Calculated properties

Within HSE06, BaO₆Pb₂Ti (space group P4mm) is found to have a cell volume per atom of 14.7 Å³ per atom. Within MACE-MPA-0 (machine-learned potential), Bi₄O₇ (space group P1̄) (ε_biax = -2% in the (001) plane) is found to have a cell volume per atom of 15.7 Å³ per atom. Experimentally, unstrained Bi4O7 (P-1) has a volume of 15.47 Å³/atom (diffraction). GeSr₂Te₅ (space group Cm) was studied in PET-OMat-S (machine-learned potential), where its cell volume per atom equals 35.2 Å³ per atom. Within OFR2, NZr₂ (space group R3̄m) is found to have a cell volume per atom of 16.1 Å³ per atom. Within HSE06, AgBa₂O₆Re (space group Fm3̄m) is found to have a cell volume per atom of 15.1 Å³ per atom. Within WC, Na₂S₂Se₂SiZn (space group Fmm2) is found to have a cell volume per atom of 24.1 Å³ per atom. Within HSE06, Hf4Te3Se (space group C2) is found to have a cell volume per atom of 22.3 Å³ per atom. hafnium monoboride (space group Cmcm) was studied in HSEsol+SOC, where its cell volume per atom equals 12.7 Å³ per atom. Y2FeZnC (space group P4/mmm) was studied in vdW-DF3-opt1, where its cell volume per atom equals 17.4 Å³ per atom. La2Al2Se (space group C2/m) was studied in PET-MAD-S 1.6 (machine-learned potential), where its cell volume per atom equals 27.1 Å³ per atom. Within r2SCAN, CuRuZr₄ (space group Cmmm) (ε_biax = -1% in the (100) plane) is found to have a cell volume per atom of 19.0 Å³ per atom. AlBCu₂S₄ (space group I4̄) (ε_biax = +0.8% in the (001) plane) was studied in SevenNet-0 (machine-learned potential), where its cell volume per atom equals 16.5 Å³ per atom. Within r2SCAN, IrSn₂ (space group Fm3̄m) is found to have a cell volume per atom of 21.5 Å³ per atom. In experiments on IrSn2 (Fm-3m), the volume is 21.22 Å³/atom (diffraction). Within r2SCAN, Al₃AsP₂ (space group Imm2) (ε_biax = +0.8% in the (001) plane) is found to have a cell volume per atom of 21.4 Å³ per atom. rock-salt tin telluride (space group Fm3̄m) (uniaxial strain ε = -1.5% along [001]) was studied in r2SCAN, where its cell volume per atom equals 31.6 Å³ per atom. Experiment gives unstrained SnTe (Fm-3m) a volume of 31.45 Å³/atom (diffraction). Within r2SCAN, β-aluminum titanate (space group Cmcm) (uniaxial strain ε = -2% along [001]) is found to have a cell volume per atom of 10.0 Å³ per atom. Within HSE06, B20 nickel monosilicide (uniaxial strain ε = +1.2% along [001]) is found to have a cell volume per atom of 11.1 Å³ per atom. In experiments on unstrained NiSi (Pnma), the volume is 12.15 Å³/atom (diffraction). LaSc2NO2 (space group P-3m1) was studied in WC, where its cell volume per atom equals 12.6 Å³ per atom. NiAs-type titanium monosulfide was studied in LDA, where its cell volume per atom equals 14.0 Å³ per atom. Experiment gives it a volume of 15.18 Å³/atom (diffraction). Within r2SCAN, CsKRbIrH6 (space group F-43m) is found to have a cell volume per atom of 16.7 Å³ per atom. BeAu2 (space group I4/mmm) was studied in HSE06, where its cell volume per atom equals 14.3 Å³ per atom. Within r2SCAN, N₂ScV (space group R3̄m) is found to have a cell volume per atom of 9.8 Å³ per atom. ordered CdSe₀.₂Te₀.₈ (space group R3m) was studied in Stillinger-Weber (force field), where its cell volume per atom equals 32.7 Å³ per atom. Within SCAN, ε-manganese is found to have a cell volume per atom of 10.4 Å³ per atom. In experiments on Mn (I-43m), the volume is 12.20 Å³/atom (diffraction).